{"formula": "Zn-Ti-Ir compound ZnTiIr₂", "sg": "Fm-3m, No. 225", "case": "under biaxial strain of -2.4% in the (111) plane", "xc": "PET-OMAD-S (machine-learned potential)", "remark": "without LO-TO splitting", "top zone-centre optical mode [cm^-1]": 274}
{"formula": "antifluorite Na2S", "sg": "Fm-3m", "case": "-0.8% biaxial strain in the (001) plane", "xc": "HSE06@PBE", "calculated band-gap energy [eV]": 3.42}
{"formula": "ScLuCsCAs", "sg": "Pmm2, No. 25", "xc": "B3LYP", "remark": "doubtful: it includes the strain energy of another functional's geometry", "relative energy E_rel (reference: P4mm ordering) [meV per atom]": -3.763}
{"formula": "GdLuO₃ (gadolinium lutetium oxide)", "sg": "P3m1, No. 156", "case": "fixed LaLuO₃ cell", "xc": "hybrid DFT (HSE06)", "largest single-site spin moment (m_max) [μB]": 6.848}
{"formula": "Pd₂Pt₂GeSi₃", "sg": "Pm, No. 6", "case": "under biaxial strain of +1% in the (001) plane", "xc": "DFT-PBE", "volume [A^3/atom]": 15.9}
{"formula": "Ge2As2STe4", "sg": "Cm", "xc": "DFT-PBE", "volume [A^3/atom]": 28.9}
{"formula": "TaNbW2S8", "sg": "Pmm2", "xc": "DFT (LDA)", "density of states N(E) averaged over approximately EF ± 0.4 eV [states/eV per atom]": 0.418}
{"formula": "Th2BiN2", "sg": "I4/mmm", "case": "at 2 GPa", "xc": "DFT-PBEsol", "volume [A^3/atom]": 22.0, "observed": "Th2BiN2 (I4/mmm) at ambient pressure: volume 22.62 Å³/atom (diffraction)"}
{"formula": "Al₂SeS", "sg": "Pmn2₁, No. 31", "xc": "MACE-MPA-0 (machine-learned potential)", "remark": "doubtful: it relaxed to a cell whose proportions differ from the given one's by over 8%", "volume [A^3/atom]": 25.2}
{"formula": "NbWS₄ (niobium tungsten sulfide)", "sg": "P-6m2, No. 187", "xc": "SCAN", "calculated band-gap energy [eV]": 0.00}
{"formula": "Cs4LiAgV2O8", "sg": "Cm", "case": "-3% uniaxial strain along [100]", "xc": "MACE-MPA-0 (machine-learned potential)", "volume [A^3/atom]": 21.0}
{"formula": "NaTl-type LiZn", "sg": "Fd-3m", "xc": "SevenNet-l3i5 (machine-learned potential)", "volume [A^3/atom]": 14.7, "observed": "volume 15.14 Å³/atom (diffraction)"}
{"formula": "GaIn₃Te₂Se₂", "sg": "F222, No. 22", "case": "under uniaxial strain of -2% in the [001] direction", "xc": "WC", "E_strained − E_unstrained [meV per atom]": 1.556, "uniaxial stress (+ tensile, − compressive) [GPa]": -0.928}
{"formula": "Ga₂AsCl", "sg": "Pmn2₁, No. 31", "xc": "rev-vdW-DF2", "volume [A^3/atom]": 22.1}
{"formula": "CrLiPBr", "sg": "P3m1, No. 156", "case": "under biaxial strain of +4.5% in the (0001) plane", "xc": "rSCAN", "largest single-site spin moment (m_max) [μB]": 3.109}
{"formula": "Ta₂Nb₃N₅ (tantalum niobium nitride)", "sg": "P-6m2, No. 187", "case": "under biaxial strain of -1.2% in the (0001) plane", "xc": "DFT-PBEsol", "cell parameter a [Å]": 2.896, "unit-cell parameter c [Å]": 14.38, "volumetric mass density [g/cm³]": 11.30, "mean nearest-neighbour (NN) spacing [Å]": 2.202, "min. Ta–1NN distance [Å]": 2.201, "longest center-to-vertex distance in the Ta coordination polyhedron [Å]": 2.208}
{"formula": "ReVS₂Te₂", "sg": "P-6m2, No. 187", "case": "under biaxial strain of +1% in the (0001) plane", "xc": "PBE+D3(BJ)", "density of states N(E) averaged over approximately EF ± 0.2 eV [states/eV per atom]": 0.579, "E_strained − E_unstrained [meV per atom]": 2.299, "average in-plane stress (σxx + σyy)/2 (tensile > 0) [GPa]": 1.946}
{"formula": "BN", "sg": "P-6m2, No. 187", "case": "(0001) in-plane biaxial strain of +3%, no out-of-plane cell relaxation", "xc": "GLLB-SC", "calculated band-gap energy [eV]": 7.05, "observed": "unstrained BN (P-6m2): optical gap 6.04 eV (deep-UV cryogenic micro-photoluminescence of the exciton)"}
{"formula": "YSc₅GaN₇ (yttrium scandium gallium nitride)", "sg": "Cm, No. 8", "case": "(001) in-plane biaxial strain of +2.4%, no out-of-plane cell relaxation", "xc": "DFT-PBEsol", "remark": "doubtful: the gap is so narrow that the bands may be inverted", "harmonic mean of the directional hole effective masses [m0]": 0.432}
{"formula": "ZrTaC₂ (zirconium tantalum carbide)", "sg": "P4/mmm, No. 123", "xc": "DFT-PBEsol", "volume [A^3/atom]": 11.7}
{"formula": "Hf₃W₃Ti₂C₄ (hafnium tungsten titanium carbide)", "sg": "P3m1, No. 156", "xc": "SevenNet-l3i5 (machine-learned potential)", "remark": "without LO-TO splitting", "top zone-centre optical mode [cm^-1]": 590}
{"formula": "LaSc₂AlN₄ (lanthanum scandium aluminum nitride)", "sg": "I-4m2, No. 119", "xc": "DFT (r2SCAN)", "calculated band-gap energy [eV]": 0.18}
{"formula": "P", "sg": "Cmce", "case": "at 2 GPa", "xc": "r2SCAN+rVV10", "density of states N(E) averaged over approximately EF ± 0.4 eV [states/eV per atom]": 0.096}
{"formula": "beta-CrPO₄", "sg": "Cmcm, No. 63", "case": "under biaxial strain of -1.5% in the (001) plane", "xc": "DFT (r2SCAN)", "remark": "not the ground state", "me* [m0]": 1.40}